Calculated properties

Crystal; Symmetry; experimental value; Functional; Result
chalcopyrite CuGaS₂; -; a = 5.36 Å (298 K); PBEsol; "unit cell dimension a 5.283 Å; c 10.491 Å"
LaTe₃ (lanthanum telluride); Cmcm, #63; Debye temperature = 180 K (from the low-temperature heat capacity, on a single crystal); revPBE+D3; "compressional wave velocity vp 3.53 km/s; shear wave velocity 2.02 km/s; ΘD 208 K"